{"formula": "Sr₄ZrPb₃O₁₂", "sg": "#2", "xc": "SevenNet-0 (machine-learned potential)", "speed of sound (shear waves, polycrystal) [km/s]": 2.752, "elastic-constant Debye temperature TD [K]": 370.3}
{"formula": "AgCu₂SbTe₄", "sg": "#121", "case": "pressure: 4 GPa", "xc": "TASK", "theoretical band gap [eV]": 0.00}
{"formula": "HfTiTaPd", "sg": "#99", "xc": "HSE", "theoretical band gap [eV]": 0.00}
{"formula": "SbS₂", "sg": "#12", "case": "+0.5% equibiaxial strain in (001)", "xc": "PET-MAD-S 1.6+D3(BJ) (machine-learned potential)", "lowest zone-centre optic mode frequency (negative when imaginary) [cm-1]": 50.33}
{"formula": "ringwoodite (magnesium orthosilicate)", "case": "-3.6% equibiaxial strain in (001)", "xc": "r2SCAN+D3(BJ)", "total (electronic + ionic) dielectric constant": 7.1, "experimental value": "unstrained Mg2SiO4 (forsterite, Pnma): static permittivity = 6.22 (298 K)"}
{"formula": "hexagonal Pd₂Ge", "case": "+1% equibiaxial strain in (0001)", "xc": "SOGGA11", "average volume per atom [Å3/atom]": 15.6}
{"formula": "orthorhombic perovskite strontium plumbate", "xc": "r²SCAN", "average volume per atom [Å3/atom]": 14.8, "experimental value": "volume = 14.54 Å³/atom (diffraction)"}
{"formula": "wurtzite zinc telluride", "sg": "#186", "case": "+3% equibiaxial strain in (112̄0)", "xc": "HSE", "theoretical band gap [eV]": 1.76, "experimental value": "ZnTe (P63mc): band gap = 2.3 eV (nanostructure, micro-photoluminescence of single nanowires at room temperature)"}
{"formula": "Ir3Cu", "sg": "P4/mmm", "xc": "GGA-PBEsol", "remark": "without LO-TO splitting", "highest optical phonon frequency at Γ [cm-1]": 240}
{"formula": "MnZnS₂", "sg": "#115", "case": "cell parameters taken from MnZnSe₂", "xc": "LDA+U", "total magnetic moment per atom [μB/atom]": 0.00}
{"formula": "BaCuAs", "sg": "#187", "xc": "r²SCAN", "density [g/cm^3]": 6.102, "mean nearest-neighbor separation [Å]": 2.797, "lattice parameter a [Å]": 4.313, "lattice parameter c [Å]": 4.660, "mean Cu-site bond distance (CN = 3) [Å]": 2.490}
{"formula": "ScInZnSe₃", "sg": "#63", "xc": "MACE-MPA-0 (machine-learned potential)", "average volume per atom [Å3/atom]": 25.4}